Simulation summary

crystal & symmetry & case & theory & remark & result & measured \\
\hline
hexagonal Li$_{2}$PbSi & #194 & pressure: 0.5 GPa & PW91 & - & computed bandgap 0.00 eV & - \\
Tl2ZnZrS4 & C2/m & +3% biaxial strain in the (001) plane & DFT (PBE) & - & mean atomic volume 24.5 Å³ per atom & - \\
zinc-blende ZnS & - & (001) plane strained biaxially by +1.2% & PET-OMat-S+D3(BJ) (machine-learned potential) & - & mean atomic volume 19.6 Å³ per atom & unstrained ZnS (F-43m): volume = 19.09 Å³/atom (diffraction) \\
ScAlN2 & R-3m & +1% biaxial strain in the (10-10) plane, other dimensions held & DFT (PBEsol) & - & computed minimum vertical band gap 2.530 eV & - \\
hexagonal Ti$_{2}$BSn & #194 & - & RPBE & - & DOS near E$_{F}$ (about ±0.2 eV) 0.352 states/eV per atom & - \\
A15 V$_{3}$Si & #223 & (111) plane strained biaxially by +1% & DFT (r2SCAN) & - & mean atomic volume 12.9 Å³ per atom & unstrained V3Si (Pm-3n): volume = 13.03 Å³/atom (diffraction) \\
rhombohedral ordered AlSe$_{0.5}$S$_{0.5}$ & #160 & - & r2SCAN+rVV10 & - & mean atomic volume 23.3 Å³ per atom & - \\
orthorhombic InGaAlP$_{3}$ & #44 & - & DFT (PBEsol) & - & orientationally averaged effective hole mass (harmonic average) 0.233 mₑ & - \\
trigonal CrNbHfN$_{3}$ & #156 & - & DFT (PBE) & not the ground state & magnetic moment 0.00 Bohr magnetons per atom & - \\
trigonal ordered VS$_{1.5}$Te$_{0.5}$ & #156 & at the lattice parameters of Mo$_{2}$S$_{3}$Te & optB88-vdW & - & DOS near E$_{F}$ (about ±0.2 eV) 0.639 states/eV per atom; near-E$_{F}$ spin polarization -40.01 %; highest spin magnetic moment among all atomic sites 0.682 μB & - \\
K2MoCl6 & Fm-3m & +2.25% biaxial strain in the (111) plane & DFT (PBE) & - & magnetic moment 0.22 Bohr magnetons per atom & - \\
trigonal Al$_{3}$As$_{2}$P & #156 & - & hybrid DFT (HSE06) & - & computed minimum vertical band gap 3.019 eV & - \\
orthorhombic Sb$_{2}$O$_{3}$ & #56 & (001) plane strained biaxially by +1.5% & MACE-MPA-0 (machine-learned potential) & - & strain-induced change in total energy 1.415 meV per atom; average in-plane stress (tensile positive) 0.789 GPa & - \\
GeBi4Te7 & P-3m1 & +4.5% shear strain between [1-100] and [0001] & rev-vdW-DF2 & - & computed bandgap 0.35 eV & unstrained GeBi4Te7 (P-3m1): band gap = 0.22 eV (0 K, intrinsic conductivity against temperature) \\
Ru2Cl5Br & Amm2 & - & PBE+D3(BJ) & - & DOS near E$_{F}$ (about ±0.2 eV) 0.718 states/eV per atom & - \\
rutile MoO2 & P42/mnm & started as P21/c & PET-OMat-S (machine-learned potential) & - & mean atomic volume 12.0 Å³ per atom & volume = 11.02 Å³/atom (diffraction) \\
Al2Ni3P & R-3m & - & PET-OMat-S (machine-learned potential) & - & formation enthalpy -0.48 eV per atom & - \\
tetragonal B$_{2}$AlN$_{3}$ & #119 & - & MACE-MPA-0 (machine-learned potential) & - & G$_{Hill}$ 176.4 GPa; E$_{VRH}$ 438.3 GPa; elastic stiffness c11 600.0 GPa; elastic stiffness c12 54.71 GPa; elastic stiffness c13 190.4 GPa; elastic stiffness c33 480.2 GPa & - \\
monoclinic BiSbSeTe$_{2}$ & #12 & (100) plane strained biaxially by +1.6% & rev-vdW-DF2 & - & mean atomic volume 32.2 Å³ per atom & - \\
GaSe & - & freestanding sheet, uniaxially strained by +1.5% along a shortest lattice vector & DFT (r2SCAN) & - & nearest-neighbor distance averaged over all atoms 2.451 Å; thickness between the outermost atoms 4.735 Å; shortest center-to-vertex distance in the Se coordination polyhedron 2.462 Å; distance from Se to its farthest first-shell neighbor 2.474 Å; lateral strain ε$_{lat}$ (in-plane) -0.366 % & - \\
alpha-W$_{2}$C & #164 & - & DFT (PBEsol) & - & mean atomic volume 12.4 Å³ per atom & - \\
tetragonal LuSc$_{2}$AlN$_{4}$ & #119 & - & DFT (r2SCAN) & doubtful & effective mass of electrons 0.25 mₑ & - \\
TiNbGeSi3 & C2 & -0.5% uniaxial strain along [100] & SevenNet-0 (machine-learned potential) & - & strain-induced change in total energy 0.172 meV per atom; uniaxial stress σ (positive in tension) -0.746 GPa & - \\
BaGeO2S & P4/mmm & - & DFT (PBEsol) & - & formation enthalpy -1.50 eV per atom & - \\